Calculated properties

We ran TM on V<sub>Y</sub><sup>0</sup> (14-fold site) in cubic yttrium oxide Y<sub>4</sub>O (space group Pm-3m) (35 atoms per supercell) and found that its density of states within about 0.4 eV of the Fermi level is 1.166 states/eV per atom.
When CuAg3Cd2Sn2Se8 (space group C2) is calculated with WC (remark: doubtful: it includes the strain energy of another functional's geometry), the energy of mixing from Cu2CdSnSe4 and Ag2CdSnSe4 in the I-42m structure is 1.601 meV/atom.
When orthorhombic cadmium indium aluminum nitride CdIn<sub>5</sub>Al<sub>6</sub>N<sub>12</sub> (space group Amm2) (short dopant–dopant distance) is calculated with DFT-PBEsol, the interaction energy of the pair (negative for attraction) is -0.049 eV.
When W<sub>Pd</sub> (4-fold site) in trigonal palladium silicide (space group P31m) (substitution level 1/18) is calculated with DFT-r2SCAN, the lattice constant a is 6.492 Å, the lattice constant c is 3.511 Å, the mean distance from the doped site to its 4 nearest neighbours is 2.467 Å and the change in volume per atom is 1.147 %.
We ran MS-B86bl on a (100) slab of tetragonal Ir<sub>2</sub>Pt intermetallic (space group I4/mmm) (5.5 Å thick layer) and found that its density of states within about 0.2 eV of the Fermi level is 1.626 states/eV per atom.
When K<sub>Sr</sub> (10-fold site) in orthorhombic SRO (space group C222<sub>1</sub>) (substitution level 1/8) is calculated with DFT-PBEsol, the substitution energy is 2.78 eV.
We ran PBEsol+DMFT on a (101) slab of tetragonal IrNi<sub>4</sub> intermetallic (space group I4/m) (9.0 Å thick layer) and found that its largest lasting moment of a d shell in the paramagnet is 0.425 μB, its largest instantaneous moment of a d shell is 1.065 μB and its mass enhancement of the quasiparticles is 1.816.
When cubic iron indium carbide Fe<sub>7</sub>InC<sub>2</sub> (space group Fm-3m) is calculated with BEEF-vdW, the volume is 11.6 Å³/atom.
When CsK2RhO2 (space group I4/mmm) is calculated with mTASK, the largest spin moment on one atom is 1.417 μB.
When tetragonal Mg<sub>3</sub>PtPd<sub>2</sub> intermetallic (space group P4/mmm) is calculated with DFT-HSE06, the density of states within about 0.4 eV of the Fermi level is 0.199 states/eV per atom.
When Te<sub>Se</sub><sup>0</sup> (site 2 of 2) in a sheet of ReSeTe (36 atoms per supercell) is calculated with DFT-HSE06, the theoretical widest gap near the Fermi level is 1.640 eV and the theoretical gap between filled and empty levels is 1.640 eV.
We ran DFT (LDA) on a (100) slab of tetragonal palladium copper phosphide Pd<sub>7</sub>CuP<sub>2</sub> (space group I4/mmm) (3.9 Å thick layer) (remark: doubtful) and found that its density of states within about 0.2 eV of the Fermi level is 0.349 states/eV per atom.
We ran HSE12s on V<sub>Y</sub><sup>0</sup> in hexagonal YNi<sub>2</sub>Zn<sub>3</sub> intermetallic (space group P6/mmm) (36 atoms per supercell) and found that its density of states within about 0.4 eV of the Fermi level is 0.433 states/eV per atom.
We ran PBE0 on Y2VAsO8 (space group I-4m2) and found that its theoretical band gap is 5.76 eV.
When a (11-20) slab of trigonal FeCo<sub>4</sub>Ni intermetallic (space group P3m1) (4.9 Å thick layer) is calculated with HSE12 (remark: doubtful: the run may have ended in a false, metastable or unconverged electronic or spin state), the work function is 4.20 eV.
When a (100) slab of orthorhombic NbRh intermetallic (space group Pmma) (20.4 Å thick layer) is calculated with DFT-HSE06, the theoretical band gap is 0.00 eV. As measured, bulk NbRh (L1_0, P4/mmm) has a band gap of 0 eV (a metal, no gap).
When Bi<sub>Sn</sub> (site 2 of 2) in monoclinic copper tin antimonide CuSn<sub>2</sub>Sb<sub>3</sub> (space group Cc) (substitution level 1/12) is calculated with DFT-HSE06, the density of states within about 0.4 eV of the Fermi level is 0.117 states/eV per atom.
We ran DFT-r2SCAN on the (100) surface of Bi2CuO4 (space group I4/mmm) (3.9 Å film) and found that its work function is 4.70 eV. In experiments on Bi2CuO4 (P4/ncc), the work function is 5.79 eV (film, UPS secondary-electron cutoff).
When a (110) film of ThAu2In (about 12 Å thick, with Ag for the outermost Au) is calculated with DFT-r2SCAN, the work function is 3.93 eV.
When a (001) slab of monoclinic lead dioxide (space group C2/m) (8.4 Å thick layer) is calculated with DFT-r2SCAN, the surface energy is 0.86 J/m2.
When a two-dimensional structure of monoclinic AlLiP<sub>2</sub>S<sub>6</sub> (space group C2/c) (2 layers thick) is calculated with HSEsol, the theoretical smallest direct gap is 3.961 eV.
When tetragonal Cu<sub>3</sub>Sn intermetallic (space group I4/mmm) is calculated with DFT-r2SCAN, the lattice constant a is 3.856 Å, the lattice constant c is 7.526 Å, the density is 9.179 g/cm³, the mean distance to the nearest neighbour is 2.694 Å and the shortest distance between two atoms is 2.694 Å. Experimentally, Cu3Sn (phase not stated) has a density of 8.9 g/cm³ (298 K).
We ran DFT-HSE06 on Cu<sub>Ru</sub> in hexagonal Ru<sub>3</sub>Rh intermetallic (space group P6<sub>3</sub>/mmc) (substitution level 1/18) and found that its density of states within about 0.4 eV of the Fermi level is 0.685 states/eV per atom.
We ran r²SCAN+rVV10 on triclinic TiFe<sub>3</sub>Bi<sub>3</sub>PbO<sub>12</sub> (space group P1) (remark: not the ground state) and found that its largest spin moment on one atom is 3.854 μB.
When a (10-10) slab of hexagonal Nb<sub>2</sub>CoAl<sub>3</sub> intermetallic (space group P6<sub>3</sub>/mmc) (13.3 Å thick layer) is calculated with r²SCAN-L (remark: doubtful: it includes the strain energy of another functional's geometry), the surface energy is 1.99 J/m2.
When a (11-20) slab of rhombohedral LaSrTeSe (space group R3m) (11.0 Å thick layer) is calculated with DFT-r2SCAN, the surface energy is 0.76 J/m2.
We ran DFT-r2SCAN on CaSc2O4 (space group I41/amd) and found that its lattice constant a is 6.434 Å and its lattice constant c is 9.096 Å.
We ran DFT-r2SCAN on V<sub>Ga</sub><sup>0</sup> (site 1 of 3) in orthorhombic barium gallium germanide Ba<sub>4</sub>Ga<sub>3</sub>Ge (space group Pmm2) (32 atoms per supercell, pure elements as reference) and found that its defect formation energy is 1.29 eV.
We ran DFT-PBEsol on Zn<sub>Al</sub> (next to 7 Al, 6 Fe and 1 La) in monoclinic LaFe<sub>5</sub>Al<sub>7</sub> intermetallic (space group C2) (substitution level 1/14) and found that its density of states within about 0.4 eV of the Fermi level is 0.696 states/eV per atom, its spin polarisation near the Fermi level is -17.78 %, its net spin moment of the cell is 15.47 μB and its largest spin moment on one atom is 2.060 μB.
When Sn substituting for Mg in Mg3Zr4 (space group P63/m) (1 in 12) is calculated with DFT-HSE06, the substitution energy is -1.25 eV.
We ran DFT-r2SCAN on trigonal copper tin antimonide CuSnSb (space group P3m1) and found that its lowest optical phonon at the zone centre (negative if imaginary) is 92.04 cm⁻¹.
When a (11-20) slab of trigonal Pd<sub>2</sub>CuIn intermetallic (space group P3m1) (4.4 Å thick layer) is calculated with DFT-r2SCAN, the work function is 4.44 eV.